DFT results

Task: estimate the r²SCAN result for CdGeO3 (space group No. 15).
Answer: average volume per atom 13.0 Å³/atom
In the lab, it shows a volume of 13.41 Å³/atom (diffraction).

Task: estimate the r2SCAN+rVV10 result for ordered CdTe0.8S0.2 (space group No. 160).
Answer: D_calc 5.63 g/cc, energy above the convex hull of competing phases 31 meV atom⁻¹ and crystal binding energy relative to isolated atoms 2.51 eV per atom

Q: What does r2SCAN+rVV10 give for Sr3Al2Sn2 (space group Immm)?
A: The average volume per atom is 31.5 Å³/atom.
When Sr3Al2Sn2 (Immm) is measured, the volume is 31.21 Å³/atom (diffraction).

Q: What does r²SCAN give for AlSbO4 (space group Cmmm)?
A: The D_calc is 5.77 g/cc, the energy above the convex hull of competing phases is 8 meV atom⁻¹ and the crystal binding energy relative to isolated atoms is 5.22 eV per atom.